First-principles data

Compound & Space group & experimental value & Theory & Average volume per atom [Å3/atom] \\
\hline
WC-type tantalum monocarbide & P$\bar{6}$m2 & TaC (Fm-3m): volume 11.04 Å³/atom (diffraction) & PET-MAD-S 1.6 (machine-learned potential) & 11.6 \\
ReFeAs & P-62m & - & MACE-MPA-0 (machine-learned potential) & 13.4 \\